Calculated properties

O₃W (space group P4/nmm), +0.75% biaxial strain in the (001) plane / PBEsol / volume 14.1 Å³/atom; vs observed: unstrained O3W (P4/nmm): volume = 13.83 Å³/atom (diffraction)